DFT results

When Sc2GaAlO6 (Cm) (at 7.5 GPa) is calculated with PBE0, the calculated lowest direct band-gap energy E_dir is 6.534 eV.
We ran TPSS on HfGeSi4N8 (R3m) and found that its calculated lowest direct band-gap energy E_dir is 1.579 eV.
When Pb2ZrSnO6 (Amm2) (-1% biaxial strain in the (100) plane) is calculated with PBE0@PBE, the calculated lowest direct band-gap energy E_dir is 4.475 eV.
We ran DFT (PBE) on MgZnSSe (P3m1) (+2% biaxial strain in the (0001) plane) and found that its calculated lowest direct band-gap energy E_dir is 1.607 eV.
When CdZn3S4 (Pm) (-2.4% biaxial strain in the (100) plane) is calculated with LDA+SOC, the calculated lowest direct band-gap energy E_dir is 1.500 eV. When Cd0.25Zn0.75S (alloy, P63mc) is measured, the band gap is 3.2 eV (film, optical absorption).
When rock-salt BaS (Fm-3m) is calculated with HSEsol, the calculated lowest direct band-gap energy E_dir is 3.142 eV. As measured, it has a smallest direct gap of 3.94 eV (NaCl structure, 2 K, at X).
We ran r2SCAN+D3(BJ) on Sn2GeSe6 (P-31m) (+2.4% biaxial strain in the (0001) plane) and found that its calculated lowest direct band-gap energy E_dir is 0.707 eV.
When Al2PAs (Cm) (+1% uniaxial strain along [100], other dimensions held) is calculated with LAK, the calculated lowest direct band-gap energy E_dir is 2.418 eV.
We ran DFT (PBEsol) on Ba4Mg2P3Cl3 (C2/m) (remark: doubtful: the gap is so narrow that the bands may be crossed or inverted) and found that its calculated lowest direct band-gap energy E_dir is 0.077 eV.
When rutile-type SiO2 is calculated with GW (G0W0 from PBE), the calculated lowest direct band-gap energy E_dir is 8.218 eV. In experiments on SiO2 (P42/mnm), the optical gap is 8.75 eV (single crystal, 290 K, optical absorption threshold).
We ran DFT-LDA on kalsilite (KAlSiO4) (P63) and found that its calculated lowest direct band-gap energy E_dir is 4.337 eV.
When ScGaAlN3 (P3m1) (on the lattice of ScInAlN3) is calculated with DFT (PBEsol), the calculated lowest direct band-gap energy E_dir is 1.951 eV.
When Li3CuO3 (P4_2/mnm) is calculated with DFT (r2SCAN), the calculated lowest direct band-gap energy E_dir is 1.387 eV.
When InGaAlAs3 (P3m1) is calculated with GW (G0W0 from PBE), the calculated lowest direct band-gap energy E_dir is 0.632 eV.
When Sc3Si6N11 (P4bm) (on the lattice of Y3Si6N11) is calculated with r2SCANh, the calculated lowest direct band-gap energy E_dir is 3.718 eV.
When InAlO3 (P63/mmc) is calculated with HSE06@PBE, the calculated lowest direct band-gap energy E_dir is 4.081 eV.